Within r2SCAN, CsBO₂ [#36] is found to have a volume of 18.4 Å³ per atom. Experiment gives CsBO2 (R-3c) a volume of 18.71 Å³/atom (diffraction).
Within r2SCAN, CsAuGa [Cmce] is found to have an energy of formation of -0.17 eV per atom.
Within r²SCAN+rVV10, Co₂Cs₂S₂Cl [#139] (remark: the magnetic order is undecided) is found to have a net moment of 0.00 μB per atom.
Within r²SCAN+rVV10, Mn6P2Se3 [R3m] is found to have a theoretical band gap of 0.00 eV.
willemite-II Si₃N₄ [#220] was studied in HSE06, where its theoretical band gap equals 5.52 eV. In experiments on Si3N4 (amorphous), the band gap is 5.0 eV (298 K).
AgSmSb₂ [#129] was studied in r2SCAN, where its density equals 8.22 g/cm³, its energy above competing phases equals -44 meV/atom and its states at Fermi level equals 0.20 per eV per atom.
Li₇N₂F [#63] was studied in HSE06, where its theoretical least direct gap equals 2.59 eV.
Within r2SCAN, Zn₁₁Cu₆La₂ [#166] is found to have a density of 7.79 g/cm³, a cohesive energy of 2.72 eV/atom and a states at Fermi level of 0.42 per eV per atom.
ScHoNa₂O₄ [#10] was studied in optB86b-vdW, where its density equals 5.24 g/cm³.
Within PBEsol+DMFT at 600 K with a fixed double counting, CoNi₂Se₂ [#5] (double counting: fixed, kelvin: 600) is found to have a magnetic ions' share of the states at the poorer edge of the gap by DMFT, taken as 0 if there is no gap or a wide band sets it of 0.0 %.
Within HSE06, LiCsF₂ [#227] is found to have a volume of 18.1 Å³ per atom. Measurements on LiCsF2 (C2/c) find a volume of 17.88 Å³/atom (diffraction).
ScCs₃Sb₂ [#72] was studied in HSE06, where its theoretical band gap equals 1.23 eV.